We ran SOGGA on tetragonal Ti3Sn (I4/mmm) and found that its volume is 17.3 Å³/atom.

We ran PET-OMat-S (machine-learned potential) on Zn4IrCu (I4/mmm) and found that its volume is 17.0 Å³/atom.

When InCl (P63/mmc) is calculated with GGA-PBEsol, the volume is 38.1 Å³/atom. Experimentally, InCl (P213) has a volume of 29.56 Å³/atom (diffraction).

When B19 WIr (Pmma) (-1.5% biaxial strain in the (100) plane) is calculated with r²SCAN, the volume is 14.6 Å³/atom. Experiment gives unstrained WIr (Pmma) a volume of 14.78 Å³/atom (diffraction).